Computed values

HSE06 hybrid DFT predicts that Pt₄Ag intermetallic (space group #166) has a computed band gap of 0.00 eV. MS1 predicts that Na₂H₂I₃Br (space group #42) has an atomic volume of 29.7 Å3/atom. HSE06 hybrid DFT gives Ni₂Ga₂Sn intermetallic (space group #164) (-4.5% biaxial strain in (0001), no Poisson relaxation) an electronic density of states near the Fermi level (within about 0.2 eV) of 0.180 states/eV per atom, an E_strained − E_unstrained of 61.83 meV/atom and an average in-plane stress (σxx + σyy)/2 (tensile > 0) of -16.64 GPa. BEEF-vdW gives BaSi₂ (barium disilicide) (space group #191) (-1% [112̄0] uniaxial strain) an atomic volume of 25.3 Å3/atom. Experimentally, unstrained BaSi2 (P6/mmm) has a volume of 26.87 Å³/atom (diffraction). SCAN+rVV10 predicts that Pt₂Si₂S₃O₃ (space group #8) (remark: doubtful: the cell and its end members may not have kept one structure) has an enthalpy of mixing ΔH_mix from the C2/m end members PtSiS₃ and PtSiO₃ of -0.176 meV/atom. r2SCAN meta-GGA predicts that ZrW₂Mo₅ intermetallic (space group #139) (remark: without LO-TO splitting) has a highest phonon wavenumber at q = 0 (without LO–TO splitting) of 267 1/cm. HSE06 hybrid DFT predicts that TiGe₃O₈ (space group #21) (remark: doubtful: it includes the strain energy of another functional's geometry) has an enthalpy of mixing ΔH_mix from the I41/amd end members TiO₂ and GeO₂ of 17.25 meV/atom. r2SCAN meta-GGA predicts that Cs₂MoO₂S₂ (space group #15) (-1.2% (001) biaxial strain) has an E_strained − E_unstrained of 0.843 meV/atom and an average in-plane stress (σxx + σyy)/2 (tensile > 0) of -0.398 GPa. r2SCAN meta-GGA gives ZnHg3Se4 (space group P-43m) a ρ_calc of 7.346 g/cm^3, an avg. NN distance rNN of 2.549 Å, a cell length a of 6.057 Å, a mean Zn–neighbor distance (4 nearest neighbors) of 2.473 Å and a mean Hg–neighbor distance (4 nearest neighbors) of 2.676 Å. DFT (PBEsol) predicts that Ba₂ZrGeO₆ (space group #225) (remark: without LO-TO splitting) has a highest phonon wavenumber at q = 0 (without LO–TO splitting) of 749 1/cm. HSE06 hybrid DFT gives chromium gold selenide (CrAuSe₄) (space group #10) an atomic volume of 22.7 Å3/atom. MS-PBEl predicts that YNiAuZn (space group R3m) (+2.25% biaxial strain in the (0001) plane) has an atomic volume of 18.7 Å3/atom. DFT (PBEsol) predicts that CaNi2P4 (space group I4/mmm) has an electronic density of states near the Fermi level (within about 0.2 eV) of 0.267 states/eV per atom, a G_VRH of 45.02 GPa, a VRH Young's modulus of 119.9 GPa, a stiffness matrix element C11 of 220.2 GPa, a stiffness matrix element C12 of 68.56 GPa and a stiffness matrix element C13 of 82.61 GPa. PET-MAD-S 1.6 (machine-learned potential) gives calcium iridium gallium silicide (Ca₂Ir₂GaSi) (space group #99) an atomic volume of 20.6 Å3/atom. PET-MAD-S 1.6+D3(BJ) (machine-learned potential) predicts that sodium palladium carbide (Na₂PdC₂) (space group #164) has an atomic volume of 17.4 Å3/atom. HSE06 hybrid DFT predicts that L12 Pt3Sn (space group Pm-3m) (+1% biaxial strain in the (111) plane, other dimensions held) (remark: without LO-TO splitting) has a highest phonon wavenumber at q = 0 (without LO–TO splitting) of 166 1/cm.